## cobalt nickel silicide CoNiSi (F-43m, cubic), (110) slab, 9.5 Å thin film
DFT (PBEsol) results
DOS within ~0.2 eV of E_F: 1.579 states/eV per atom
spin polarization P close to the Fermi level: -62.97 %
largest local spin magnetic moment μ_spin: 1.575 Bohr magnetons

## Ge2N2O (Cmc21), (010) surface, 8.8 Å film
DFT (PBE) results
electron affinity χ: 5.0 eV

## lanthanum titanium molybdenum nitride La2TiMoN4 (P-6m2, hexagonal), nitrogen-site carbon (CN) (next to 3 La, 1 N and 3 Ti), site fraction 1/16
DFT (PBEsol) results
substitution energy: 2.7 eV

## HgZn4S5 (R3m)
DFT (PBEsol) results
remark: without LO-TO splitting
highest phonon wavenumber at q = 0 (without LO–TO splitting): 341 1/cm

## Zr3Ru3VSi2 (P-62m)
DFT (PBE) results
remark: doubtful: the cell and its end members may not have kept one structure
mixing energy relative to ZrRuSi and ZrRuV in the P-62m structure: -34.56 meV/atom

## laurionite-type HPbOBr
DFT (r2SCAN) results
a-axis length: 7.433 Å
lattice parameter b: 4.104 Å
unit cell dimension c: 10.08 Å
density: 6.569 g/cc
mean nearest-neighbour (NN) spacing: 1.786 Å
minimum nearest-neighbour distance: 0.970 Å
experiment: a = 7.384, b = 4.089, c = 10.01 Å (Guinier powder X-ray diffraction, on the paper's own axes), density = 6.721 g/cm³ (rhombic (laurionite-type, bromolaurionite), single crystal, 292 K, printed as specific gravity)

## FeB (Cmcm), (001) surface, 8.9 Å film
DFT (PBEsol) results
DOS within ~0.2 eV of E_F: 0.794 states/eV per atom
spin polarization P close to the Fermi level: -55.49 %
largest local spin magnetic moment μ_spin: 1.694 Bohr magnetons

## Ge (P-3m1), P substituting for Ge, 1 in 36
PW91 results
computed highest occupied to lowest unoccupied eigenvalue gap: 0.000 eV

## Mg2TiGeO6 (R3, rhombohedral)
DFT (PBEsol) results
average volume per atom: 10 Å3/atom

## zinc tungsten oxide ZnWO4 (P2/c, monoclinic), oxygen-site nitrogen (NO) (2-fold site), site fraction 1/16
DFT (r2SCAN) results
computed widest gap in the density of states around E_F: 1.825 eV
computed highest occupied to lowest unoccupied eigenvalue gap: 0.813 eV

## rocksalt AgCl, neutral lithium interstitial (Li_i), 32-atom host supercell, Ag-rich regime
PET-OMat-S (machine-learned potential) results
ΔE_f: -1.1 eV

## MgW intermetallic (Cmmm, orthorhombic), (100) slab, 10.1 Å thin film
DFT (PBE) results
mean nearest-neighbour (NN) spacing: 2.692 Å
slab thickness between the outermost nuclei: 8.816 Å
minimum nearest-neighbour distance: 2.579 Å

## Ti3CrFe4S8 (P-3m1)
DFT (PBE) results
DOS within ~0.4 eV of E_F: 0.742 states/eV per atom
spin polarization P close to the Fermi level: -55.88 %
largest local spin magnetic moment μ_spin: 2.668 Bohr magnetons

## indium phosphide InP, (110) slab, 4.2 Å thin film
DFT (PBE) results
γ_surf: 0.5 J m-2
experiment: surface energy = 0.86 J/m² ((110) face, fracture surface energy)

## hafnium zirconium nitride HfZr2N3 (P-3m1, trigonal), (10-10) slab, 8.3 Å thin film
DFT-LDA results
mean nearest-neighbour (NN) spacing: 2.128 Å
slab thickness between the outermost nuclei: 7.006 Å
minimum nearest-neighbour distance: 2.009 Å

## titanium niobium oxide TiNbO4 (I-4m2, tetragonal), (100) slab, 7.8 Å thin film
revPBE results
work function φ: 3.5 eV

## rock-salt ZnS (Fm-3m)
DFT-LDA results
a-axis length: 4.967 Å
density: 5.283 g/cc
mean nearest-neighbour (NN) spacing: 2.483 Å
mean Zn–neighbor distance (6 nearest neighbors): 2.483 Å
experiment: ZnS (phase not stated): density = 4 g/cm³ (pigment)

## Si4C3Ge (Pm), Ga substituting for Si (next to 4 C), 1 in 16
DFT (PBE) results
remark: doubtful: it includes the strain energy of another functional's geometry
substitution energy: -0.7 eV

## beta-Ag2Se (001), 15.4 Å thin film
DFT (PBEsol) results
remark: doubtful: it includes the strain energy of another functional's geometry
γ_surf: 0.6 J m-2

## GaB3N3As (Cm, monoclinic), sheet, 1L
DFT-LDA results
cleavage energy E_cl: 0.2 J m-2

## SnGe2N4 (P2_1/m, monoclinic)
SevenNet-l3i5 (machine-learned potential) results
remark: without LO-TO splitting
highest phonon wavenumber at q = 0 (without LO–TO splitting): 838 1/cm

## gadolinium cobalt boride GdCo3B2 (P6/mmm, hexagonal), boron-site carbon (CB), x_C = 16.7%
DFT-LDA results
a-axis length: 4.913 Å
unit cell dimension c: 2.929 Å
average of the 6 shortest interatomic distances from the doping site: 1.968 Å
relative change in volume per atom: -0.903 %

## orthorhombic CaH2 (010), 3.5 Å thin film
PBE0@PBE results
computed minimum direct energy gap: 5.458 eV

## SnSi2CGe2 (Imm2, orthorhombic), neutral silicon monovacancy (VSi) (next to 4 Ge), supercell size: 30 atoms
DFT (PBE) results
DOS within ~0.4 eV of E_F: 0.204 states/eV per atom